Simulation summary

compound & space group & method & volume [Å³/atom] & measured \\
\hline
Na$_{4}$Al$_{4}$Ge$_{12}$Si$_{7}$ & I-43m & DFT-r2SCAN & 21.6 & - \\
Sc$_{4}$N$_{3}$ & Cmmm & DFT-r2SCAN & 13.2 & - \\
Li$_{2}$TiO$_{2}$ & R3m & DFT-r2SCAN & 8.5 & - \\
skutterudite PrRu4P12 & - & DFT-r2SCAN & 15.5 & - \\
Au3NbTe4 & P2 & r2SCAN+rVV10 & 30.7 & - \\
KSr3Ti2Ta2O12 & R-3m & DFT-r2SCAN & 12.5 & - \\
Cu(BF$_{4}$)F & P2$_{1}$/c & r2SCAN+U+rVV10 & 11.8 & - \\
Sb2Te3 & P63mc & r2SCAN+rVV10 & 33.0 & Sb2Te3 (R-3m): volume 31.97 Å³/atom (302 K, diffraction) \\
BaTaN$_{2}$ & P4/nmm & DFT-r2SCAN & 17.2 & - \\
BaSi2 & P6/mmm & DFT-r2SCAN & 25.1 & volume 26.87 Å³/atom (diffraction) \\
Ti$_{3}$Ni$_{2}$Ga & Fd-3m & DFT-r2SCAN & 14.2 & - \\
CaTa2O4 & Pbcm & DFT-HSE06 & 12.5 & - \\
Ti$_{3}$CN & C2/m & DFT-r2SCAN & 11.7 & - \\
TiWSi$_{4}$ & F222 & DFT-r2SCAN & 13.7 & - \\
Ca$_{4}$NdO$_{5}$ & I4/m & DFT-r2SCAN & 14.3 & - \\
Sc$_{9}$Al$_{3}$O$_{2}$ & P-3m1 & DFT-r2SCAN & 18.3 & - \\